Computed values

When Ta4Ni2N in Fd-3m is calculated with r²SCAN (remark: without LO-TO splitting), the highest zone-center phonon frequency is 611 cm⁻¹.

When monoclinic La₄N₂Te₂S in C2/m, monoclinic is calculated with r²SCAN+rVV10 (remark: without LO-TO splitting), the highest zone-center phonon frequency is 545 cm⁻¹.

We ran r²SCAN on tetragonal lithium hexafluoroplatinate(IV) (Li₂PtF₆) in P4₂/mnm, tetragonal (remark: without LO-TO splitting) and found that its highest zone-center phonon frequency is 629 cm⁻¹.

We ran r²SCAN+rVV10 on orthorhombic NH₄TiOF₃ in Pma2, orthorhombic (remark: has imaginary modes; without LO-TO splitting) and found that its highest zone-center phonon frequency is 3440 cm⁻¹.

We ran r²SCAN+rVV10 on rhombohedral indium monotelluride (InTe) in R3m, rhombohedral (remark: without LO-TO splitting) and found that its highest zone-center phonon frequency is 206 cm⁻¹.

When Li6FeCl8 in I4/mmm is calculated with r²SCAN+U (remark: has imaginary modes; without LO-TO splitting), the highest zone-center phonon frequency is 400 cm⁻¹.

When orthorhombic Sc₂Si₃ in Fdd2, orthorhombic is calculated with r²SCAN (remark: without LO-TO splitting), the highest zone-center phonon frequency is 384 cm⁻¹.

When Mg6ZnVO8 in P4/mmm is calculated with r²SCAN+U (remark: without LO-TO splitting), the highest zone-center phonon frequency is 633 cm⁻¹.

When slaked lime-II is calculated with r²SCAN (remark: without LO-TO splitting), the highest zone-center phonon frequency is 3740 cm⁻¹. When Ca(OH)2 (P-3m1) is measured, the highest zone-centre phonon is 3620 cm⁻¹ (Raman spectroscopy).

We ran r²SCAN+U on monoclinic AgCrF₄ in P2₁/c, monoclinic (remark: without LO-TO splitting) and found that its highest zone-center phonon frequency is 594 cm⁻¹.

When monoclinic Ca₂VO₃(AsO₄) in Cm, monoclinic is calculated with r²SCAN (remark: without LO-TO splitting), the highest zone-center phonon frequency is 937 cm⁻¹.

We ran r²SCAN on CuPt-ordered GaAlAs2 in R3m (remark: without LO-TO splitting) and found that its highest zone-center phonon frequency is 364 cm⁻¹.

We ran r²SCAN on orthorhombic Gd₃ReO₇ in Cmcm, orthorhombic (remark: has imaginary modes; without LO-TO splitting) and found that its highest zone-center phonon frequency is 811 cm⁻¹.

When tetragonal ferrous sulfide is calculated with r²SCAN+rVV10 (remark: without LO-TO splitting), the highest zone-center phonon frequency is 353 cm⁻¹.

We ran r²SCAN on orthorhombic YNiSn in Pnma, orthorhombic (remark: without LO-TO splitting) and found that its highest zone-center phonon frequency is 214 cm⁻¹.

When triclinic magnesium pyrovanadate (Mg₂V₂O₇) in P1̄, triclinic is calculated with r²SCAN (remark: without LO-TO splitting), the highest zone-center phonon frequency is 1039 cm⁻¹.

When VP2O7 in C2/c is calculated with r²SCAN+U (remark: without LO-TO splitting), the highest zone-center phonon frequency is 1331 cm⁻¹.

We ran r²SCAN+rVV10 on Rb2CaEuSb2 in P-4m2 (remark: without LO-TO splitting) and found that its highest zone-center phonon frequency is 174 cm⁻¹.

We ran r²SCAN on cubic Sc₂Co₂₁B₆ in Fm3̄m, cubic (remark: without LO-TO splitting) and found that its highest zone-center phonon frequency is 559 cm⁻¹.

When monoclinic CaSb₂S₄ in C2, monoclinic is calculated with r²SCAN+rVV10 (remark: without LO-TO splitting), the highest zone-center phonon frequency is 347 cm⁻¹.

We ran r²SCAN on omega-phase titanium (remark: without LO-TO splitting) and found that its highest zone-center phonon frequency is 232 cm⁻¹.

When orthorhombic AgScGeS₃ in Cmcm, orthorhombic is calculated with r²SCAN (remark: has imaginary modes; without LO-TO splitting), the highest zone-center phonon frequency is 351 cm⁻¹.

When trigonal Na₄Mg(SCN)₆ in P3̄1c, trigonal is calculated with r²SCAN (remark: without LO-TO splitting), the highest zone-center phonon frequency is 2170 cm⁻¹.

We ran r²SCAN on monoclinic KEuPdO₃ in C2/m, monoclinic (remark: without LO-TO splitting) and found that its highest zone-center phonon frequency is 670 cm⁻¹.

We ran r²SCAN on monoclinic potassium 5-azidotetrazolate (KCN₇) in P2₁/c, monoclinic (remark: without LO-TO splitting) and found that its highest zone-center phonon frequency is 2257 cm⁻¹.

We ran r²SCAN on orthorhombic PrPS in Pnma, orthorhombic (remark: without LO-TO splitting) and found that its highest zone-center phonon frequency is 436 cm⁻¹.

When tetragonal Ba₄GeP in P4/mmm, tetragonal is calculated with r²SCAN (remark: without LO-TO splitting), the highest zone-center phonon frequency is 183 cm⁻¹.

We ran r²SCAN on monoclinic InSnF₇ in P2₁/c, monoclinic (remark: without LO-TO splitting) and found that its highest zone-center phonon frequency is 668 cm⁻¹.

We ran r²SCAN+U on trigonal nickel niobate (NiNb₂O₆) in P321, trigonal (remark: without LO-TO splitting) and found that its highest zone-center phonon frequency is 867 cm⁻¹. Experiment gives NiNb2O6 (columbite, orthorhombic, Pbcn) a highest zone-centre phonon of 882 cm⁻¹ (powder, 300 K, micro-Raman).

We ran r²SCAN on rhombohedral magnesium hexafluorotitanate (MgTiF₆) in R3̄, rhombohedral (remark: without LO-TO splitting) and found that its highest zone-center phonon frequency is 666 cm⁻¹.

We ran r²SCAN+rVV10 on monoclinic InSeF in C2/m, monoclinic (remark: without LO-TO splitting) and found that its highest zone-center phonon frequency is 379 cm⁻¹.

When orthorhombic strontium thioaluminate (SrAl₂S₄) in Cccm, orthorhombic is calculated with r²SCAN (remark: without LO-TO splitting), the highest zone-center phonon frequency is 523 cm⁻¹.